crystal & space group & system & functional & remark & result & lab value \\
\hline
CuO & Cmce & - & rev-vdW-DF2 & - & DOS within ~0.4 eV of E$_{F}$ 0.793 states/eV per atom & - \\
Bi$_{2}$SbS$_{3}$ & P-3m1 & at 1.5 GPa & DFT-LDA & - & cell volume per atom 22.5 Å^3/atom & - \\
B2 GaNi & - & -3% biaxial strain in the (110) plane & vdW-DF2 & - & DOS within ~0.2 eV of E$_{F}$ 0.512 states/eV per atom; avg. Fermi velocity v$_{F}$ 6.194 10⁵ m/s; strain energy per atom 10.71 meV atom⁻¹; ⟨σ$_{∥}$⟩ (tension positive) -4.476 GPa & - \\
platinum boride (Pt$_{5}$B) & I4/mmm & - & DFT (PBE) & - & ρ 18.59 g/cm³; mean distance to the closest neighbouring atom 2.280 Å; a-axis lattice constant 3.224 Å; length of lattice vector c 16.95 Å; mean first-shell distance ⟨R⟩ for the Pt site 2.580 Å & - \\
MoSTe & R3m & at 2 GPa & PBE+D3(BJ) & - & cell volume per atom 19.5 Å^3/atom & - \\
Sr₂HfRuO₆ & P4/mmm, tetragonal & - & DFT (PBEsol) & - & formation energy per atom -2.66 eV/atom & - \\
Hg$_{2}$Bi intermetallic & P6/mmm & - & DFT (PBE) & - & cell volume per atom 28.0 Å^3/atom & - \\
GeSb$_{2}$Se$_{2}$Te$_{2}$ & Imm2 & - & PET-OMAD-S (machine-learned potential) & - & formation energy per atom -0.09 eV/atom & - \\
tetragonal perovskite lead titanate & - & - & PET-MAD-S 1.6 (machine-learned potential) & without LO-TO splitting & highest phonon wavenumber at q = 0 (without LO–TO splitting) 703 cm^-1 & highest zone-centre phonon 794 cm⁻¹ (tetragonal, single crystal, A1(LO3) mode, Raman) \\
Fe$_{5}$B$_{2}$P & I4/mcm & +3% biaxial strain in the (001) plane & DFT (PBEsol) & - & net magnetic moment μ 1.04 μ_B/atom & Fe5B2P (I4/mcm): net moment 1.07 μB/atom (with about 12% of the phosphorus replaced by boron, at 2 K, by magnetometry, on a single crystal) \\
Pb3BrI5 & P3m1 & - & rVV10 & - & directionally averaged hole effective mass (harmonic mean) 0.818 m_0; modulus of rigidity (Hill average) 7.20 GPa; Young's modulus (Voigt–Reuss–Hill average) 18.98 GPa; elastic stiffness coefficient c$_{11}$ 27.50 GPa; elastic stiffness coefficient c$_{12}$ 12.78 GPa & - \\
IrAgCuAl9 & P4mm & +2.25% biaxial strain in the (001) plane & DFT (PBE) & doubtful & strain energy per atom 7.685 meV atom⁻¹ & - \\
MgLaHg$_{2}$ intermetallic & Fm-3m & -1% uniaxial strain along [110] & DFT (PBE) & - & DOS within ~0.2 eV of E$_{F}$ 0.496 states/eV per atom; avg. Fermi velocity v$_{F}$ 7.129 10⁵ m/s; strain energy per atom 0.397 meV atom⁻¹; σ (uniaxial, tension positive) -0.495 GPa & - \\
Al$_{3}$GaB$_{2}$N$_{6}$ & P3m1 & - & DFT-LDA & - & electron effective mass 0.55 m_0 & - \\
tin silicide (SnSi$_{2}$) & P3m1 & - & GFN1-xTB (tight binding) & - & cell volume per atom 25.1 Å^3/atom & - \\
hafnium aluminum carbide (Hf$_{5}$Al$_{2}$C$_{3}$) & R-3m & -3.6% biaxial strain in the (0001) plane, other dimensions held & DFT (PBE) & - & calculated VBM–CBM gap 0.00 eV & - \\
germanium telluride & P6$_{3}$/mmc & on the lattice of SnTe & DFT (PBEsol) & doubtful & directionally averaged hole effective mass (harmonic mean) 0.152 m_0 & GeTe (R3m): hole mass 0.3 m_e (2e+20 carriers per cm³, density-of-states) \\
WMoO6 & P21 & - & r2SCAN meta-GGA & doubtful & electron effective mass 0.49 m_0 & - \\
MgCNi3 & Pm-3m & - & DFT (PBEsol) & doubtful: it includes the strain energy of another functional's geometry & formation energy per atom -0.15 eV/atom & - \\
Ta2O5 & Pmmn & -0.75% uniaxial strain along [001] & DFT (PBEsol) & - & first-shell Ta bond distance (max.) 2.198 Å; average Poisson strain 0.062 % & - \\
rubidium lithium sulfide (RbLiS) & P6$_{3}$/mmc & on the lattice of KLiS & DFT (PBEsol) & - & calculated minimum direct energy gap 2.998 eV & - \\
Ta$_{2}$Li$_{16}$N$_{8}$O & R-3 & - & WC & doubtful: it includes the strain energy of another functional's geometry & formation energy per atom -1.12 eV/atom & - \\
tantalum titanium carbide (TaTiC$_{2}$) & R-3m & - & DFT (PBE) & - & DOS within ~0.2 eV of E$_{F}$ 0.303 states/eV per atom; avg. Fermi velocity v$_{F}$ 6.624 10⁵ m/s & - \\
ordered Cd$_{0.75}$Zn$_{0.25}$Se & Cm & - & DFT (PBE) & - & electron effective mass 0.06 m_0 & - \\